Simulation summary

Calculations on the iron palladium phosphide Fe3PdP (#221) with optB86b-vdW+SOC yield a density of states within about 0.2 eV of the Fermi level of 1.238 states/eV per atom, a largest spin moment on one atom of 2.390 μB and a largest orbital moment on one atom, in size of 0.076 μB.

With GAM, we obtain for intermetallic Sc3Ag2Al (#164) (remark: doubtful: it includes the strain energy of another functional's geometry) a formation energy of -0.15 eV per atom.

Calculations on L21 Pd2MnGe with MACE-MPA-0 (machine-learned potential) yield a volume of 15.2 Å³ per atom.

With HSE06+D3(BJ), we obtain for the vanadium bromide VBr2 (#164) a largest spin moment on one atom of 2.694 μB.

Calculations on NaNbF6 (Fm-3m) (on the lattice of InNbF6) with RS-DDH yield a calculated band gap of 12.01 eV.

Calculations on the bismuth aluminum fluoride BiAlF6 (#148) (under 8 GPa) with DFT-HSE06 yield a volume of 12.0 Å³ per atom.

With SCAN, we obtain for Ag4Al (C2/m) (remark: doubtful: it includes the strain energy of another functional's geometry) a formation energy of -0.08 eV per atom.

Calculations on the indium gallium aluminum phosphide InGa2AlP4 (#156) with DFT-r2SCAN yield a lowest optical phonon at the zone centre (negative if imaginary) of 54.65 cm⁻¹.

Calculations on Ti3NbN (Pm-3m) with DFT-HSE06 yield a volume of 14.3 Å³ per atom.

With DFT-PBEsol, we obtain for CuTa2CS2 (#156) a formation energy of -0.79 eV per atom.

Calculations on the scandium indium gallium nitride Sc2InGaN4 (#10) with PET-OMat-S (machine-learned potential) yield a formation energy of -0.87 eV per atom.

Calculations on intermetallic MgY2Cu (#123) (with the lattice vectors of MgY2Ag) with DFT-HSE06 yield a density of states within about 0.2 eV of the Fermi level of 0.744 states/eV per atom and a mean Fermi velocity of 4.032 10⁵ m/s.

Calculations on In2Mg2Se3Te2 (#164) with HSE06+D3(BJ) (remark: doubtful: it includes the strain energy of another functional's geometry) yield a formation energy of -0.86 eV per atom.

Calculations on Na4In2PSb (Amm2) with DFT-r2SCAN yield a formation energy of -0.24 eV per atom.

Calculations on intermetallic ZrTiAg (#107) with PBEsol+DMFT yield a largest lasting moment of a d shell in the paramagnet of 0.147 μB, a largest instantaneous moment of a d shell of 1.662 μB and a mass enhancement of the quasiparticles of 1.113.

Calculations on Cd3BeSeTe3 (#8) with DFT-r2SCAN (remark: doubtful) yield a static dielectric constant of 10.3.

With DFT-r2SCAN, we obtain for intermetallic ZrAgZn4 (#216) a lowest optical phonon at the zone centre (negative if imaginary) of 75.01 cm⁻¹.

Calculations on BaCO3 (#160) (+0.5% equibiaxial strain in (0001)) with r²SCAN+rVV10 (remark: doubtful: it relaxed to a cell whose proportions differ from the given one's by over 8%) yield a volume of 14.3 Å³ per atom. Experiment gives unstrained BaCO3 (Pnma) a volume of 15.23 Å³/atom (298 K, diffraction).

With DFT-HSE06, we obtain for the indium gallium scandium phosphide InGa5ScP7 (#160) a formation energy of -0.55 eV per atom.

With LDA (VWN), we obtain for intermetallic VCu3 (#221) a magnetic moment of 0.73 μB per atom.

With r²SCAN+D3(BJ), we obtain for alpha-TiBr3 a magnetic moment of 0.25 μB per atom.

With DFT-PBEsol, we obtain for intermetallic Fe3RuPt8 (#12) (remark: not the ground state) a density of 17.95 g/cm³, a mean distance to the nearest neighbour of 2.642 Å, a lattice constant a of 7.649 Å, a lattice constant b of 7.670 Å, a lattice constant c of 6.075 Å and a β of the conventional cell of 108.3 °.

With DFT (LDA), we obtain for the zinc tin oxide Zn2SnO4 (#121) a volume of 13.6 Å³ per atom.

With PET-OMat-S (machine-learned potential), we obtain for the lithium iron fluoride LiFeF6 (#148) a volume of 12.4 Å³ per atom.